AuMg₃ [P6̄m2, hexagonal]
functional: LAK
remark: doubtful: it includes the strain energy of another functional's geometry
formation energy: -0.17 eV atom⁻¹

GeV7C7Sn [P3m1]
functional: MACE-MPA-0 (machine-learned potential)
remark: without LO-TO splitting
highest optical phonon frequency at Γ: 625 cm^-1

cubic barium tin oxide, +3% biaxial strain parallel to (111), zero out-of-plane strain
functional: PET-MAD-S 1.6 (machine-learned potential)
total energy per atom referenced to zero strain: 27.23 meV atom⁻¹
mean in-plane normal stress in the tension-positive convention: 9.637 GPa

cubic perovskite BZO, uniaxially strained by +1% along [111]
functional: PW91
theoretical direct band gap: 3.346 eV
observed: unstrained BaZrO3 (cubic perovskite, Pm-3m): smallest direct gap 4.86 eV (UV-visible transmittance)

InS (indium(II) sulfide), nanosheet
functional: HSE06@PBE
theoretical direct band gap: 2.504 eV

Mn₃Se₂Te [P3m1, trigonal]
functional: DFT (PBEsol)
formation energy: -0.02 eV atom⁻¹

BaMnAsBi [I4/mmm]
functional: DFT (PBEsol)
theoretical band gap: 0.00 eV

Ca₂ZnO₂Cl₂ [I4/mmm, tetragonal], under 5 GPa
functional: PBEsol+D3
remark: without LO-TO splitting
highest optical phonon frequency at Γ: 653 cm^-1